{"formula": "BeSe", "sg": "Fm-3m", "xc": "GFN1-xTB (tight binding)", "Debye temperature ΘD from the average sound velocity [K]": 559.6}
{"formula": "NaNiO2", "sg": "Cmcm", "case": "spins ferromagnetic", "experiment": "NaNiO2 (monoclinic Jahn-Teller distorted layered structure, C2/m): ordered moment = 1 μB (powder, for Ni, neutron diffraction)", "xc": "PBE+U", "highest spin moment of any atom [μ_B]": 1.203}
{"formula": "Cu₂InAlO₄", "sg": "P3̄m1, No. 164", "xc": "r2SCAN+D3(BJ)", "bulk modulus B0 [GPa]": 161}
{"formula": "Co₃Ag₃Al₂", "sg": "Fmmm, No. 69", "xc": "PBEsol", "near-Fermi-level density of states (DOS, window half-width ≈ 0.2 eV) [states/eV per atom]": 0.966, "spin polarization P close to the Fermi level [%]": -71.28, "highest spin moment of any atom [μ_B]": 1.234}